Calculated properties

crystal  space group  case  functional  remark  volume per atom [A^3/atom]  experiment
cubic elemental iron  Fm-3m, cubic  -  PBEsol  doubtful  10  volume 11.58 Å³/atom (diffraction)
Fe2CoZn7O10  P1  -  PBE+U  -  13  -
LuYAl2O6  Imm2  -  r²SCAN  -  10  -
MgZn3O4  Pm  at 8 GPa  PBE  -  12  -
t-zirconium oxide  -  -  PET-OMAD-S (machine-learned potential)  -  11  volume 11.13 Å³/atom (diffraction)
orthorhombic In3NSb2  Immm, orthorhombic  under an applied pressure of 3 GPa  PBE+D3(BJ)  -  21  -
LiZnF3  Cmcm  at 4 GPa  PBEsol+D3(BJ)  -  10  -
rhombohedral CdHgS2  R3m, rhombohedral  -  MACE-MPA-0 (machine-learned potential)  -  27  -
monoclinic Mg3Al2N4  C2/c, monoclinic  -  PBE  -  11  -
hexagonal hafnium monosilicide  P6_3/mmc, hexagonal  under an applied pressure of 3 GPa  PET-OMat-S (machine-learned potential)  -  20  HfSi (Pnma) at ambient pressure: volume 16.97 Å³/atom (diffraction)
Ag4SbAs  P4mm  -  optB88-vdW  -  20  -
monoclinic In4PAsSb2  Cm, monoclinic  biaxially strained by +2% in the (001) plane  MACE-MPA-0 (machine-learned potential)  -  33  -
NbMoS3Se  P3m1  +1.2% biaxial strain in the (10-10) plane  GFN1-xTB (tight binding)  -  18  -
trigonal WSnTe4  P3m1, trigonal  -  LDA  -  27  -
trigonal Al4Se3S  P3m1, trigonal  -  rev-vdW-DF2  -  24  -
rhombohedral Mg2CdZn2O5  R3m, rhombohedral  biaxially strained by +0.75% in the (10-10) plane  PBE  -  13  -
cubic IrIn  Pm-3m, cubic  biaxially strained by +3% in the (001) plane  PBE  -  18  -
cubic zirconium(IV) selenide  Fm-3m, cubic  -  PET-OMat-S (machine-learned potential)  -  24  -
tetragonal HfVTi2O8  P422, tetragonal  -  PBE  -  10  -
tetragonal hafnium zirconate  I4_1/a, tetragonal  [001] axis strained uniaxially by +1.6%  PET-MAD-S 1.6 (machine-learned potential)  -  11  -
rhombohedral In4NAs3  R3m, rhombohedral  -  PET-OMAD-S (machine-learned potential)  -  25  -
tetragonal WMn  P4/mmm, tetragonal  -  PBEsol  -  13  -
orthorhombic MnRu  Amm2, orthorhombic  -  PBEsol  -  12  -
triclinic GeSiO4  P1, triclinic  75% unlike-species pairs, C2 ordering  PET-OMat-S (machine-learned potential)  -  16  -